Calculated properties

Formula & Space group & observed & Theory & Remark & Result \\
\hline
rhombohedral SnTeHBr & R3m & - & HSE06+D3(BJ) & without LO-TO splitting & ω$_{max}$(Γ) 866 cm-1 \\
orthorhombic W$_{2}$TiCr$_{3}$ & Amm2 & - & HSEsol & - & theoretical band gap 0.0 eV \\
NbRhSn & F-43m & volume = 19.21 Å³/atom (diffraction) & PBEsol & - & volume 19 Å3/atom \\
YGa3N4 & I-42m & - & HSE06 & - & theoretical band gap 2.9 eV \\
Cd2BrCl5 & C2 & - & PBEsol & - & volume 33 Å3/atom \\
orthorhombic Ag$_{8}$CuNi & Cmmm & - & HSE06 & - & density of states within about 0.2 eV of the Fermi energy 0.239 states/eV per atom \\
WRuAg2 & Cmcm & - & PET-MAD-S 1.6 (machine-learned potential) & - & softest optical mode frequency at q = 0 (negative if unstable) -69.83 cm-1 \\
trigonal TaV$_{5}$ & P-3m1 & - & r2SCAN & - & volume 14 Å3/atom \\
tetragonal LaTi$_{2}$PdRh & I4mm & - & HSE06 & without LO-TO splitting & ω$_{max}$(Γ) 267 cm-1 \\
TlZrS2Cl & P21/m & - & PBEsol & - & theoretical band gap 0.9 eV \\
monoclinic CdHgSTe & Cm & - & r2SCAN & - & formation energy from the elements -0.4 eV per atom \\
CdMg4S2Se3 & R3m & - & r2SCAN50 & - & volume 25 Å3/atom \\